LaLiTl in P-6m2 by r²SCAN => net magnetization 0.08 Bohr magnetons per atom
Cd2IrY in Cmcm by r²SCAN => E_f -0.44 eV/atom
La4LiNiO8 in Cmmm by HSE => calculated lowest direct bandgap 3.65 eV
HfO28Si8Y7 in P1 by r²SCAN => E_f -3.44 eV/atom
Ca3Ti2O7 in I4/mmm by r²SCAN+rVV10 => calculated band gap 2.31 eV; vs lab value: Ca3Ti2O7 (Cmc21): band gap 3.94 eV (single crystal, 300 K, optical absorption)
GdHg2 in P6/mmm by r²SCAN => net magnetization 2.53 Bohr magnetons per atom
Ag2InSr2 in C2/c by r²SCAN => volume per atom 28.3 Å³ per atom
IrLaO3 in Pnma by HSE => calculated lowest direct bandgap 2.30 eV
Ba2Se3Zn(102) in Pnma by r²SCAN+rVV10 => γ_surf 0.67 J/m2
In2Mg3S6 in R3 by r²SCAN => net magnetization 0.00 Bohr magnetons per atom
Nb7Mo in P-6m2 by r²SCAN => net magnetization 0.00 Bohr magnetons per atom
Zr2GaC in P63/mmc, dilute Se solute by r²SCAN => E_sol(Se_C) -0.70 eV, ΔH_sol(Se on C site) at saturation 2.22 eV, volume change per Se atom substituting for C 12.8 Å^3
Ag16O32SbSi7Zn8 in P1 by r²SCANh => net magnetization 0.00 Bohr magnetons per atom
Ru5CuAl6 in Immm, (100) surface by RPBE => γ_surf 1.97 J/m2
Rh3Te2 in Cmcm by r²SCAN => shear modulus G 56 GPa, E-modulus 151 GPa
F3Mg3N in Pm-3m by HSE => HSE06 bulk modulus 118 GPa, modulus of rigidity from HSE06 89 GPa, elastic modulus E at the HSE06 level 214 GPa